Calculated properties

Within r2SCAN0, yttrium copper tungsten oxide (YCuW2O8) (P2/c, No. 13) is found to have a V/N of 12.2 Å3/atom. Experiment gives it a volume of 12.21 Å³/atom (diffraction).

ordered Mg0.75Cd0.25O (Cm, No. 8) was studied in Boltzmann equation in r2SCAN, where its off-diagonal fraction κOD/κL at 300 K (BTE, r2SCAN) equals 1.00 %, its κL,max/κL,min at 300 K (r2SCAN, BTE) equals 1.58, its κ_lat along the lowest-conductivity axis (T = 300 K, BTE, r²SCAN) equals 18.00 W/(m K), its average frequency-normalised phonon broadening at 300 K at the r2SCAN level equals 0.7 % and its direction-averaged lattice contribution to the thermal conductivity at 300 K from Boltzmann transport theory at the r2SCAN level equals 21.80 W/(m K).

Within r2SCAN, from the optical spectrum, Sc4Pt3Al16 intermetallic (P4/mmm, No. 123) is found to have a Drude plasma frequency of 3.14 eV.

Within r²SCAN, a (01-12) slab of RhCu4 intermetallic (R-3m, No. 166) is found to have a surface energy per unit area of 1.79 J/m2.